DFT results

PBEsol predicts that MoW2 in Fmmm, orthorhombic has a volume of 15.6 Å³ per atom.
SevenNet-l3i5 (machine-learned potential) gives Hf2Ag in I4/mmm a volume of 20.8 Å³ per atom.
PBEsol predicts that ordered SrZr0.5Ti0.5O3 in I4/m, tetragonal has a volume of 12.8 Å³ per atom.
LDA gives ZrPI in P3m1, trigonal a volume of 25.4 Å³ per atom.
SevenNet-l3i5+D3(BJ) (machine-learned potential) gives ordered BiSbSe1.5Te1.5 in Cm, monoclinic a volume of 29.7 Å³ per atom.
In the lab, SnO2 (P42/mnm) shows a volume of 11.92 Å³/atom (diffraction). PBEsol predicts that pyrite-type SnO2 has a volume of 11.1 Å³ per atom.
PBE predicts that InAg in P-6m2, hexagonal has a volume of 21.4 Å³ per atom.
PBEsol gives MgBaLi2AsPO8 in P3, trigonal a volume of 11.6 Å³ per atom.